Computed values

- PtIr3Ge2Si2 (Pm): PBEsol mean atomic volume 15.0 Å3/atom
- spinel CdCr2S4 (Fd-3m): r2SCAN+rVV10 mean atomic volume 19.2 Å3/atom; vs experimental value: volume = 19.05 Å³/atom (diffraction)
- TiGe<sub>2</sub>O<sub>6</sub> (C222, orthorhombic): rigid-ion Morse (force field) mean atomic volume 17.8 Å3/atom
- ordered Si<sub>0.25</sub>Ge<sub>0.75</sub> (P-4m2, tetragonal): PET-MAD-S 1.6 (machine-learned potential) mean atomic volume 22.1 Å3/atom
- In<sub>2</sub>Al<sub>2</sub>Sb<sub>3</sub>N (Cmm2, orthorhombic): PBEsol mean atomic volume 25.9 Å3/atom
- Ge<sub>2</sub>N<sub>2</sub>O (Cmc2<sub>1</sub>, orthorhombic): PET-OMat-S (machine-learned potential) mean atomic volume 14.3 Å3/atom; vs experimental value: volume = 13.68 Å³/atom (diffraction)
- MnW3Co2Ni2 (Fmm2): LDA mean atomic volume 11.9 Å3/atom
- SbNbN<sub>2</sub>Cl<sub>2</sub> (R3m, rhombohedral): SevenNet-0+D3(BJ) (machine-learned potential) mean atomic volume 17.9 Å3/atom
- GeBi<sub>2</sub>Te<sub>4</sub> (R-3m, rhombohedral): rev-vdW-DF2 mean atomic volume 32.5 Å3/atom; vs experimental value: volume = 29.61 Å³/atom (diffraction)
- Sn<sub>2</sub>GeSb<sub>6</sub>S<sub>3</sub>Te<sub>9</sub> (Cm, monoclinic): rVV10 mean atomic volume 31.7 Å3/atom
- SnPbCs<sub>2</sub>I<sub>5</sub>Br (Pmmm, orthorhombic): revPBE+D3(BJ) mean atomic volume 46.8 Å3/atom
- ZnTl<sub>2</sub>I<sub>3</sub>Cl (P2<sub>1</sub>, monoclinic): AM05 mean atomic volume 35.7 Å3/atom